Calculated properties

Experiment gives CaB6 (Pm-3m) a Young's modulus of 452 GPa (CaB6 type).
Q: What does PET-OMAD-S (machine-learned potential) give for CaB6 in Pm-3m?
A: The Hill-averaged shear modulus G<sub>H</sub> is 73.54 GPa, the isotropic Young's modulus in the Voigt–Reuss–Hill (VRH) scheme is 188.1 GPa, the elastic tensor component C<sub>11</sub> is 403.9 GPa, the elastic tensor component C<sub>12</sub> is 10.95 GPa, the elastic tensor component C<sub>44</sub> is 32.60 GPa and the Poisson's ratio (Voigt–Reuss–Hill average) is 0.279.

Task: estimate the PET-OMAD-S (machine-learned potential) result for B2 TaW.
Answer: Hill-averaged shear modulus G<sub>H</sub> 59.06 GPa, isotropic Young's modulus in the Voigt–Reuss–Hill (VRH) scheme 163.3 GPa, maximum phonon frequency at Γ (simulation cell) 200.4 cm⁻¹, enthalpy of mixing ΔH<sub>mix</sub> with respect to pure Im-3m tungsten and Im-3m tantalum -74.39 meV atom⁻¹, Poisson's ratio (Voigt–Reuss–Hill average) 0.383 and speed of sound (longitudinal, polycrystalline) 4.120 km/s

Q: What does PET-OMat-S (machine-learned potential) give for KBrO<sub>3</sub> in R3m?
A: The Hill-averaged shear modulus G<sub>H</sub> is 8.21 GPa, the isotropic Young's modulus in the Voigt–Reuss–Hill (VRH) scheme is 20.23 GPa, the elastic tensor component C<sub>11</sub> is 33.79 GPa, the elastic tensor component C<sub>12</sub> is 11.33 GPa, the elastic tensor component C<sub>13</sub> is 7.11 GPa and the elastic tensor component C<sub>33</sub> is 11.70 GPa.

Task: estimate the PET-OMAD-S (machine-learned potential) result for hexagonal Ag<sub>2</sub>O in P-3m1.
Answer: Hill-averaged shear modulus G<sub>H</sub> 31.96 GPa, isotropic Young's modulus in the Voigt–Reuss–Hill (VRH) scheme 88.24 GPa, elastic tensor component C<sub>11</sub> 148.5 GPa, elastic tensor component C<sub>12</sub> 85.30 GPa, elastic tensor component C<sub>13</sub> 120.4 GPa and elastic tensor component C<sub>33</sub> 215.0 GPa

Q: What does DFT (LDA) give for Rb<sub>6</sub>TeSe<sub>2</sub> in Immm?
A: The Hill-averaged shear modulus G<sub>H</sub> is 6.65 GPa, the isotropic Young's modulus in the Voigt–Reuss–Hill (VRH) scheme is 17.68 GPa, the maximum phonon frequency at Γ (simulation cell) is 109.0 cm⁻¹, the ΔH<sub>mix</sub> relative to Rb<sub>2</sub>Se (Fm-3m) and Rb<sub>2</sub>Te (Fm-3m) is 5.107 meV atom⁻¹, the Poisson's ratio (Voigt–Reuss–Hill average) is 0.328 and the speed of sound (longitudinal, polycrystalline) is 2.715 km/s.

Task: estimate the DFT-PBEsol result for tetragonal LaVO4 in I41/amd.
Answer: Hill-averaged shear modulus G<sub>H</sub> 34.85 GPa, isotropic Young's modulus in the Voigt–Reuss–Hill (VRH) scheme 95.06 GPa, elastic tensor component C<sub>11</sub> 198.9 GPa, elastic tensor component C<sub>12</sub> 38.34 GPa, elastic tensor component C<sub>13</sub> 77.98 GPa and elastic tensor component C<sub>33</sub> 297.2 GPa

As measured, ScB2 (P6/mmm) has a Young's modulus of 480 GPa (experiment quoted from Levchenko et al.).
Q: What does PET-OMAD-S (machine-learned potential) give for AlB2-type ScB<sub>2</sub>?
A: The Hill-averaged shear modulus G<sub>H</sub> is 181.2 GPa, the isotropic Young's modulus in the Voigt–Reuss–Hill (VRH) scheme is 405.7 GPa, the elastic tensor component C<sub>11</sub> is 472.1 GPa, the elastic tensor component C<sub>12</sub> is 53.68 GPa, the elastic tensor component C<sub>13</sub> is 60.22 GPa and the elastic tensor component C<sub>33</sub> is 328.7 GPa.

Q: What does PET-OMAD-S (machine-learned potential) give for LaNi<sub>2</sub>Si<sub>2</sub> in I4/mmm?
A: The Hill-averaged shear modulus G<sub>H</sub> is 58.05 GPa, the isotropic Young's modulus in the Voigt–Reuss–Hill (VRH) scheme is 149.6 GPa, the elastic tensor component C<sub>11</sub> is 205.2 GPa, the elastic tensor component C<sub>12</sub> is 74.71 GPa, the elastic tensor component C<sub>13</sub> is 89.62 GPa and the elastic tensor component C<sub>33</sub> is 150.5 GPa.

Q: What does MEAM (force field) give for Li<sub>5</sub>Mg<sub>3</sub> in Cmmm?
A: The Hill-averaged shear modulus G<sub>H</sub> is 11.13 GPa, the isotropic Young's modulus in the Voigt–Reuss–Hill (VRH) scheme is 27.44 GPa, the maximum phonon frequency at Γ (simulation cell) is 274.0 cm⁻¹, the Poisson's ratio (Voigt–Reuss–Hill average) is 0.233, the speed of sound (longitudinal, polycrystalline) is 5.355 km/s and the transverse elastic wave velocity in the polycrystal is 3.161 km/s.

Q: What does PET-MAD-S 1.6 (machine-learned potential) give for MoVC<sub>2</sub> in R-3m?
A: The Hill-averaged shear modulus G<sub>H</sub> is 146.2 GPa, the isotropic Young's modulus in the Voigt–Reuss–Hill (VRH) scheme is 370.3 GPa, the elastic tensor component C<sub>11</sub> is 442.4 GPa, the elastic tensor component C<sub>12</sub> is 150.2 GPa, the elastic tensor component C<sub>13</sub> is 192.4 GPa and the elastic tensor component C<sub>33</sub> is 419.0 GPa.

Q: What does PET-OMAD-S (machine-learned potential) give for Al<sub>3</sub>AsSb<sub>2</sub> in P3m1?
A: The Hill-averaged shear modulus G<sub>H</sub> is 29.46 GPa, the isotropic Young's modulus in the Voigt–Reuss–Hill (VRH) scheme is 74.82 GPa, the elastic tensor component C<sub>11</sub> is 98.20 GPa, the elastic tensor component C<sub>12</sub> is 33.98 GPa, the elastic tensor component C<sub>13</sub> is 29.09 GPa and the elastic tensor component C<sub>33</sub> is 107.3 GPa.

Task: estimate the PET-OMat-S (machine-learned potential) result for TiMoN<sub>2</sub> in P-6m2.
Answer: Hill-averaged shear modulus G<sub>H</sub> 201.9 GPa, isotropic Young's modulus in the Voigt–Reuss–Hill (VRH) scheme 498.7 GPa, elastic tensor component C<sub>11</sub> 573.8 GPa, elastic tensor component C<sub>12</sub> 183.7 GPa, elastic tensor component C<sub>13</sub> 165.6 GPa and elastic tensor component C<sub>33</sub> 644.6 GPa

Task: estimate the PET-OMAD-S (machine-learned potential) result for LiYS2 in R-3m.
Answer: Hill-averaged shear modulus G<sub>H</sub> 31.04 GPa, isotropic Young's modulus in the Voigt–Reuss–Hill (VRH) scheme 77.45 GPa, maximum phonon frequency at Γ (simulation cell) 303.8 cm⁻¹, Poisson's ratio (Voigt–Reuss–Hill average) 0.248, speed of sound (longitudinal, polycrystalline) 5.225 km/s and transverse elastic wave velocity in the polycrystal 3.026 km/s

Task: estimate the PET-OMat-S (machine-learned potential) result for NiCuGa in P3m1.
Answer: Hill-averaged shear modulus G<sub>H</sub> 37.56 GPa, isotropic Young's modulus in the Voigt–Reuss–Hill (VRH) scheme 102.7 GPa, elastic tensor component C<sub>11</sub> 173.7 GPa, elastic tensor component C<sub>12</sub> 107.1 GPa, elastic tensor component C<sub>13</sub> 89.77 GPa and elastic tensor component C<sub>33</sub> 245.7 GPa

Task: estimate the PET-OMAD-S (machine-learned potential) result for WAs in I4<sub>1</sub>md.
Answer: Hill-averaged shear modulus G<sub>H</sub> 73.75 GPa, isotropic Young's modulus in the Voigt–Reuss–Hill (VRH) scheme 198.3 GPa, elastic tensor component C<sub>11</sub> 300.6 GPa, elastic tensor component C<sub>12</sub> 206.2 GPa, elastic tensor component C<sub>13</sub> 167.6 GPa and elastic tensor component C<sub>33</sub> 248.6 GPa

Task: estimate the DFT-PBEsol result for rock salt SrTe.
Answer: Hill-averaged shear modulus G<sub>H</sub> 21.93 GPa, isotropic Young's modulus in the Voigt–Reuss–Hill (VRH) scheme 54.62 GPa, elastic tensor component C<sub>11</sub> 86.63 GPa, elastic tensor component C<sub>12</sub> 10.35 GPa and elastic tensor component C<sub>44</sub> 14.87 GPa

Task: estimate the PET-OMAD-S (machine-learned potential) result for chalcopyrite LiGaTe<sub>2</sub> (under 0.5 GPa).
Answer: Hill-averaged shear modulus G<sub>H</sub> 12.62 GPa, isotropic Young's modulus in the Voigt–Reuss–Hill (VRH) scheme 33.30 GPa, elastic tensor component C<sub>11</sub> 41.26 GPa, elastic tensor component C<sub>12</sub> 22.68 GPa, elastic tensor component C<sub>13</sub> 26.57 GPa and elastic tensor component C<sub>33</sub> 43.74 GPa

Q: What does DFT-PBEsol give for cubic Laves phase LaIr<sub>2</sub>?
A: The Hill-averaged shear modulus G<sub>H</sub> is 72.91 GPa, the isotropic Young's modulus in the Voigt–Reuss–Hill (VRH) scheme is 194.6 GPa, the elastic tensor component C<sub>11</sub> is 271.4 GPa, the elastic tensor component C<sub>12</sub> is 158.8 GPa, the elastic tensor component C<sub>44</sub> is 86.68 GPa and the Poisson's ratio (Voigt–Reuss–Hill average) is 0.335.

Task: estimate the PET-OMAD-S (machine-learned potential) result for MgZnSe<sub>2</sub> in R3m.
Answer: Hill-averaged shear modulus G<sub>H</sub> 19.08 GPa, isotropic Young's modulus in the Voigt–Reuss–Hill (VRH) scheme 51.06 GPa, elastic tensor component C<sub>11</sub> 82.68 GPa, elastic tensor component C<sub>12</sub> 38.79 GPa, elastic tensor component C<sub>13</sub> 34.45 GPa and elastic tensor component C<sub>33</sub> 93.31 GPa

Task: estimate the PET-OMat-S (machine-learned potential) result for NbWCo<sub>6</sub> in P-6m2.
Answer: Hill-averaged shear modulus G<sub>H</sub> 124.4 GPa, isotropic Young's modulus in the Voigt–Reuss–Hill (VRH) scheme 317.9 GPa, elastic tensor component C<sub>11</sub> 419.5 GPa, elastic tensor component C<sub>12</sub> 169.5 GPa, elastic tensor component C<sub>13</sub> 129.9 GPa and elastic tensor component C<sub>33</sub> 445.6 GPa

Q: What does PET-OMat-S (machine-learned potential) give for VMoC in P3m1?
A: The Hill-averaged shear modulus G<sub>H</sub> is 115.7 GPa, the isotropic Young's modulus in the Voigt–Reuss–Hill (VRH) scheme is 298.1 GPa, the elastic tensor component C<sub>11</sub> is 449.4 GPa, the elastic tensor component C<sub>12</sub> is 124.4 GPa, the elastic tensor component C<sub>13</sub> is 145.0 GPa and the elastic tensor component C<sub>33</sub> is 386.9 GPa.

Task: estimate the EAM (force field) result for PtCu2Al in P-3m1.
Answer: Hill-averaged shear modulus G<sub>H</sub> 24.52 GPa, isotropic Young's modulus in the Voigt–Reuss–Hill (VRH) scheme 67.62 GPa, elastic tensor component C<sub>11</sub> 166.4 GPa, elastic tensor component C<sub>12</sub> 115.3 GPa, elastic tensor component C<sub>13</sub> 59.09 GPa and elastic tensor component C<sub>33</sub> 99.20 GPa

Task: estimate the PET-OMat-S (machine-learned potential) result for YScIn2N4 in P4mm.
Answer: Hill-averaged shear modulus G<sub>H</sub> 100.7 GPa, isotropic Young's modulus in the Voigt–Reuss–Hill (VRH) scheme 250.8 GPa, elastic tensor component C<sub>11</sub> 301.5 GPa, elastic tensor component C<sub>12</sub> 56.30 GPa, elastic tensor component C<sub>13</sub> 122.0 GPa and elastic tensor component C<sub>33</sub> 274.6 GPa

Q: What does MACE-MPA-0 (machine-learned potential) give for Li2CaPbO4 in I-42m?
A: The Hill-averaged shear modulus G<sub>H</sub> is 18.90 GPa, the isotropic Young's modulus in the Voigt–Reuss–Hill (VRH) scheme is 51.53 GPa, the elastic tensor component C<sub>11</sub> is 178.3 GPa, the elastic tensor component C<sub>12</sub> is 47.21 GPa, the elastic tensor component C<sub>13</sub> is 44.48 GPa and the elastic tensor component C<sub>33</sub> is 50.61 GPa.

Experimentally, Nb (Im-3m) has a shear modulus of 37.5 GPa (bcc, polycrystal, 298 K, commercial purity), a Young's modulus of 104 GPa (bcc, polycrystal, 298 K, commercial purity), a C11 of 245.6 GPa (single crystal, 300 K), a C12 of 134 GPa (single crystal, 300 K), a C44 of 28.4 GPa (single crystal, 298 K) and a Poisson's ratio of 0.3951 (cubic, 298 K).
Q: What does PET-OMAD-S (machine-learned potential) give for Nb?
A: The Hill-averaged shear modulus G<sub>H</sub> is 22.19 GPa, the isotropic Young's modulus in the Voigt–Reuss–Hill (VRH) scheme is 63.40 GPa, the elastic tensor component C<sub>11</sub> is 196.3 GPa, the elastic tensor component C<sub>12</sub> is 123.0 GPa, the elastic tensor component C<sub>44</sub> is 15.66 GPa and the Poisson's ratio (Voigt–Reuss–Hill average) is 0.428.

Q: What does PET-MAD-S 1.6 (machine-learned potential) give for TiMo<sub>2</sub> in I4/mmm?
A: The Hill-averaged shear modulus G<sub>H</sub> is 73.40 GPa, the isotropic Young's modulus in the Voigt–Reuss–Hill (VRH) scheme is 191.2 GPa, the elastic tensor component C<sub>11</sub> is 296.5 GPa, the elastic tensor component C<sub>12</sub> is 95.72 GPa, the elastic tensor component C<sub>13</sub> is 105.7 GPa and the elastic tensor component C<sub>33</sub> is 250.0 GPa.

Experiment gives LiH (Fm-3m) a shear modulus of 35.6 GPa (powder, ultrasonic pulse-echo), a Young's modulus of 77.6 GPa (powder, ultrasonic pulse-echo), a C11 of 66.8 GPa (single crystal, 298 K, 7Li isotope, adiabatic), a C12 of 15 GPa (single crystal, 298 K, natural Li isotopes, adiabatic) and a C44 of 47.2 GPa (0 K, adiabatic, 7Li isotope).
Task: estimate the DFT-PBE result for rock salt LiH.
Answer: Hill-averaged shear modulus G<sub>H</sub> 43.01 GPa, isotropic Young's modulus in the Voigt–Reuss–Hill (VRH) scheme 92.57 GPa, elastic tensor component C<sub>11</sub> 84.18 GPa, elastic tensor component C<sub>12</sub> 12.52 GPa and elastic tensor component C<sub>44</sub> 48.58 GPa

In the lab, unstrained BP (F-43m) shows a shear modulus of 157 GPa (polycrystal, derived from nanoindentation modulus and X-ray bulk modulus), a Young's modulus of 324 GPa and a Poisson's ratio of 0.15 (polycrystal, derived from nanoindentation modulus and X-ray bulk modulus).
Q: What does DFT-PBEsol give for zinc-blende BP in F-43m (+2% uniaxial strain along [111])?
A: The Hill-averaged shear modulus G<sub>H</sub> is 159.5 GPa, the isotropic Young's modulus in the Voigt–Reuss–Hill (VRH) scheme is 358.5 GPa, the E<sub>strain</sub> is 5.698 meV atom⁻¹, the uniaxial stress (+ tensile, − compressive) is 7.863 GPa and the Poisson's ratio (Voigt–Reuss–Hill average) is 0.124.

In the lab, ZnSe (F-43m) shows a shear modulus of 29 GPa (polycrystal, 298 K), a Young's modulus of 70 GPa (polycrystal, CVD), a C11 of 89.5 GPa (zinc blende), a C12 of 49.8 GPa (298 K), a C44 of 44 GPa (cubic, 293 K) and a Poisson's ratio of 0.28 (zinc blende).
Task: estimate the DFT-PBEsol result for ZnSe.
Answer: Hill-averaged shear modulus G<sub>H</sub> 29.10 GPa, isotropic Young's modulus in the Voigt–Reuss–Hill (VRH) scheme 76.07 GPa, elastic tensor component C<sub>11</sub> 90.04 GPa, elastic tensor component C<sub>12</sub> 53.42 GPa, elastic tensor component C<sub>44</sub> 39.71 GPa and Poisson's ratio (Voigt–Reuss–Hill average) 0.307

In the lab, InP (F-43m) at ambient pressure shows a shear modulus of 34.3 GPa (isotropic average of measured elastic constants), a Young's modulus of 86 GPa and a Poisson's ratio of 0.292 (isotropic average of measured elastic constants). In the lab, InP (cubic ZnS structure, F-43m) at ambient pressure shows a C12 of 57.6 GPa and a C44 of 46 GPa. In the lab, InP (zincblende, F-43m) at ambient pressure shows a C11 of 101.1 GPa (300 K).
Q: What does PET-OMAD-S (machine-learned potential) give for zinc-blende InP in F-43m (at 2 GPa)?
A: The Hill-averaged shear modulus G<sub>H</sub> is 31.05 GPa, the isotropic Young's modulus in the Voigt–Reuss–Hill (VRH) scheme is 81.85 GPa, the elastic tensor component C<sub>11</sub> is 100.7 GPa, the elastic tensor component C<sub>12</sub> is 62.14 GPa, the elastic tensor component C<sub>44</sub> is 42.71 GPa and the Poisson's ratio (Voigt–Reuss–Hill average) is 0.318.

Task: estimate the DFT-PBEsol result for cubic Rb<sub>2</sub>Se (ε<sub>biax</sub> = +1.5% in the (001) plane).
Answer: Hill-averaged shear modulus G<sub>H</sub> 6.99 GPa, isotropic Young's modulus in the Voigt–Reuss–Hill (VRH) scheme 18.02 GPa, E<sub>strain</sub> 1.505 meV atom⁻¹, ⟨σ<sub>∥</sub>⟩ (tension positive) 0.439 GPa and Poisson's ratio (Voigt–Reuss–Hill average) 0.289

Task: estimate the PET-OMAD-S (machine-learned potential) result for Rb<sub>3</sub>KI<sub>4</sub> in Pm-3m.
Answer: Hill-averaged shear modulus G<sub>H</sub> 4.93 GPa, isotropic Young's modulus in the Voigt–Reuss–Hill (VRH) scheme 12.80 GPa, maximum phonon frequency at Γ (simulation cell) 77.91 cm⁻¹, ΔH<sub>mix</sub> relative to KI (Fm-3m) and RbI (Fm-3m) 3.845 meV atom⁻¹, Poisson's ratio (Voigt–Reuss–Hill average) 0.297 and speed of sound (longitudinal, polycrystalline) 2.203 km/s